Calculations on tetragonal In₂SiTe in No. 122 (temperature: 300) with r2SCAN yield a lattice thermal conductivity in its best direction at 300 K by the Boltzmann equation in r2SCAN of 6.59 W/(m K), a mean lattice thermal conductivity with one isotope of each element at 300 K by the Boltzmann equation in r2SCAN of 6.36 W/(m K), a share of the heat-carrying phonons' scattering that is by four-phonon collisions at 300 K by the Boltzmann equation in r2SCAN of 17.0 %, a free path beyond which half of the heat is carried at 300 K by the Boltzmann equation in r2SCAN of 115.7 nm, a lattice thermal conductivity along a at 300 K by the Boltzmann equation in r2SCAN of 6.59 W/(m K) and a lattice thermal conductivity along b at 300 K by the Boltzmann equation in r2SCAN of 6.59 W/(m K).
With r²SCAN, of the electrons alone, at long wavelengths, we obtain for triclinic MnZnP₇ (manganese zinc phosphide) in No. 1 a birefringence of 0.276 and a refractive index of 4.165.
Calculations on hexagonal boron monoselenide in No. 194 with HSE06+D3 yield a calculated band gap of 2.1 eV.
Calculations on triclinic GeNb₉O₉Cl₂₀F in No. 1 with r²SCAN+D4 yield a volume of 21 Å³/atom.
With PBEsol, we obtain for orthorhombic Fr₂ZrO₃ (francium zirconium oxide) in No. 64 a bulk modulus of 26 GPa.
Calculations on the pyrite-type ruthenium ditelluride(201) surface with r2SCAN yield a surface energy of 1.2 J/m2.
Calculations on orthorhombic Li₅Ge₃Sb in No. 38 with r2SCAN yield a width of the hyperbolic range of photon energy of 1.00 eV, a chroma C* of 1, a lightness L* of 86, a redness a* of 0.00, a yellowness b* of -1 and a least plasma energy over polarisations of 2.75 eV.
With r2SCAN, we obtain for ZnTeO4 in P2/c a bulk modulus of 148 GPa.
With B3LYP, of the electrons alone, at long wavelengths, we obtain for monoclinic Hg₃AlSn₂F₉ (mercury aluminum tin fluoride) in No. 12 a birefringence of 0.417 and a refractive index of 1.709.
With r2SCAN, we obtain for the (102) surface of Fe2CoNi in P4/mmm a surface energy of 2.2 J/m2.
With HSE06, we obtain for Al2O3 in C2/m a calculated least direct gap of 6.20 eV. In experiments on Al2O3 (R-3c), the band gap is 9.0 eV.
Calculations on LuGaO3 in P63cm (temperature: 300) with r2SCAN yield a lattice thermal conductivity along c at 300 K by the Boltzmann equation in r2SCAN of 17.21 W/(m K).
Calculations on the (20-1) surface of Sc3ZnAl7Ge in P-1 with r2SCAN yield a surface energy of 1.2 J/m2.
Calculations on the (11-22) surface of PaB12 in P63/mmc with r2SCAN yield a work function of 4.7 eV.
Calculations on monoclinic ordered CaTa₀.₅Nb₀.₅N₂ in No. 10 with r2SCAN yield a magnetic moment of 0.0 μB/atom.
Calculations on orthorhombic Cu₂CdPtO₄ (copper cadmium platinum oxide) in No. 65 with r²SCAN+U yield a density of 8.25 g/cm³ and an energy above competing phases of 17 meV/atom.
With HSE06, we obtain for RbAgIn2Te4 in C2/c a calculated least direct gap of 1.57 eV.
With r2SCAN, we obtain for orthorhombic Nb₆Si₅ (niobium silicide) in No. 72 a volume of 16 Å³/atom.
Calculations on monoclinic Ca₂(BO₃)Cl in No. 14 with HSE06 yield a calculated band gap of 6.3 eV.
With r2SCAN, we obtain for tetragonal La₂GeS in No. 141 a density of 5.58 g/cm³, an energy above competing phases of -12 meV/atom and a states at Fermi level of 0.19 per eV per atom.
Calculations on hexagonal KAg₃Au₂ intermetallic in No. 191 with r2SCAN yield a shear modulus of 27 GPa and a Young's modulus of 72 GPa.
Calculations on rhombohedral Ba₂Mg(BO₃)₂ in No. 166 with r²SCAN0 yield a calculated band gap of 7.9 eV.
Calculations on triclinic TlGaSi₂O₆ in No. 1 with r2SCAN yield a formation energy of -2.5 eV/atom.
With r²SCANh, we obtain for SrGa2As2O in R3m an electronic permittivity of 7.64, a lowest optical vibration at Γ of 65 cm⁻¹ and a highest vibration at Γ, with the longitudinal shift of 659 cm⁻¹.